We ran optB88-vdW on Mo4SSeTe6 [P3m1] (remark: doubtful: it includes the strain energy of another functional's geometry) and found that its formation energy is -0.30 eV per atom.
When TiMoSSe3 [P3m1] is calculated with PET-OMAD-S (machine-learned potential) (remark: doubtful: it includes the strain energy of another functional's geometry), the formation energy is -0.90 eV per atom.
When Pd4B3 [C2/c] is calculated with SevenNet-0 (machine-learned potential), the formation energy is -0.10 eV per atom.
We ran DFT (PBE) on matlockite-type BaFI [P4/nmm] and found that its formation energy is -2.97 eV per atom.
We ran DFT (PBE) on Sn₃SiSe₈ [No. 47] and found that its formation energy is -0.09 eV per atom.
When MgPb4S3Se2 [Cm] is calculated with PET-OMAD-S (machine-learned potential), the formation energy is -0.69 eV per atom.
We ran DFT (r2SCAN) on GaNbCS [No. 160] and found that its formation energy is -0.34 eV per atom.
When Si2N2O [Cmc21] is calculated with SevenNet-0+D3(BJ) (machine-learned potential), the formation energy is -1.75 eV per atom. In experiments on it, the formation enthalpy is -888 kJ/mol (powder, 298.15 K, Knudsen-cell mass spectrometry).
We ran DFT (PBE) on HfWN₂ [No. 187] and found that its formation energy is -0.89 eV per atom.
When scandium orthoniobate [No. 115] is calculated with DFT-LDA, the formation energy is -3.41 eV per atom.
We ran PET-MAD-S 1.6 (machine-learned potential) on LiCuInS₃ [No. 44] and found that its formation energy is -0.52 eV per atom.
We ran DFT (PBE) on TiNiSi-type MnNiSi and found that its formation energy is -0.48 eV per atom.
We ran DFT (PBEsol) on LaAlSc2O6 [R32] and found that its formation energy is -3.29 eV per atom.
When Pt₂Cu₃ [No. 164] is calculated with DFT (r2SCAN), the formation energy is 0.09 eV per atom.
When Y₂ScIn₃N₆ [No. 5] is calculated with PET-MAD-S 1.6 (machine-learned potential), the formation energy is -1.00 eV per atom.
We ran DFT-LDA on AuBiSe2 [P3m1] (remark: doubtful: it includes the strain energy of another functional's geometry) and found that its formation energy is 0.05 eV per atom.
We ran TPSS on Hf2MoCN2 [P-3m1] (remark: doubtful: it includes the strain energy of another functional's geometry) and found that its formation energy is -1.07 eV per atom.
We ran DFT-LDA on PbCO₄ [No. 125] and found that its formation energy is -1.01 eV per atom.
We ran DFT (r2SCAN) on Hf2CS MAX phase [P63/mmc] and found that its formation energy is -1.55 eV per atom.
When Ga₂Cu [No. 164] is calculated with DFT (PBE), the formation energy is -0.01 eV per atom.
When MgHf₂O₅ [No. 63] is calculated with LAK, the formation energy is -3.70 eV per atom.
When Sr₃TiRuO₇ [No. 107] is calculated with SevenNet-0 (machine-learned potential), the formation energy is -2.56 eV per atom.
We ran DFT (PBEsol) on beta-V2N [P-31m] and found that its formation energy is -1.15 eV per atom. Experimentally, it has a formation enthalpy of -264.5 kJ/mol (298 K).
We ran r2SCAN+rVV10 on ZnSn₃O₄ [No. 99] (remark: doubtful: it includes the strain energy of another functional's geometry) and found that its formation energy is -1.37 eV per atom.
We ran DFT (PBE) on HfMo₂N₃ [No. 187] and found that its formation energy is -0.68 eV per atom.
We ran r2SCAN+D3(BJ) on Sb₄S₃Te₃ [No. 12] and found that its formation energy is -0.17 eV per atom.
When HfSi2O6 [C2] is calculated with DFT (r2SCAN) (remark: doubtful: it includes the strain energy of another functional's geometry), the formation energy is -3.22 eV per atom.
We ran PET-OMAD-S (machine-learned potential) on CaTl2Sn [P4/mmm] and found that its formation energy is -0.34 eV per atom.
When CrBrCl [No. 129] is calculated with PET-OMat-S (machine-learned potential), the formation energy is -0.54 eV per atom.
When Ga₂BC₂ [No. 139] is calculated with MACE-MPA-0 (machine-learned potential), the formation energy is 0.58 eV per atom.
When RbAgF₃ [No. 221] (started as I4/mcm) is calculated with PBE+D3(BJ) (remark: doubtful: it includes the strain energy of another functional's geometry), the formation energy is -1.89 eV per atom.
When ZrNbIr2 [Amm2] is calculated with DFT-LDA (remark: doubtful: it includes the strain energy of another functional's geometry), the formation energy is -0.64 eV per atom.